C4H5FO2 (P21/c): calculated and measured properties

Volume: calculated: r2SCAN+rVV10 9.17 Å³/atom | expt.: 10.01 Å³/atom (150 K, diffraction)